First-principles data

| crystal | space group | system | theory | remark | result | lab value |
|---|---|---|---|---|---|---|
| ZnAl2Se4 | I-4, no. 82 | -1% uniaxial strain along [001] | DFT-LDA | doubtful | hole effective mass mh* harmonically averaged over directions 0.398 m_e | - |
| rock-salt KCl | Fm-3m | - | GW (G0W0 from PBE) | - | calculated band gap Eg 8.07 eV | band gap 8.7 eV (single crystal, direct) |
| wurtzite InSb | - | at 0.5 GPa | DFT (PBE) | - | volume 36.1 Å³ per atom | InSb (F-43m) at ambient pressure: volume 33.98 Å³/atom (diffraction) |
| ordered W0.5Mo0.5S2 | - | freestanding sheet, on the lattice of WMoSe4 | DFT (PBE) | without LO-TO splitting | highest optical phonon frequency at Γ 424 cm^-1 | - |
| Ge2SiN4 | P21/m | +1.6% biaxial strain in the (001) plane | DFT-LDA | - | longest center-to-vertex distance in the Ge coordination polyhedron 1.855 Å; strain along the (001) plane normal -1.256 % | - |
| PtPdFe2 | C2/m | - | MACE-MPA-0 (machine-learned potential) | - | B0 184 GPa | - |
| ordered YSc0.5Al0.5N2 | Cm, no. 8 | - | DFT (PBEsol) | - | frequency of the lowest Γ-point optical mode (negative values denote imaginary frequencies) 137.8 cm^-1 | - |
| TiWO5 | I4mm, no. 107 | - | PET-OMat-S (machine-learned potential) | without LO-TO splitting | highest optical phonon frequency at Γ 977 cm^-1 | - |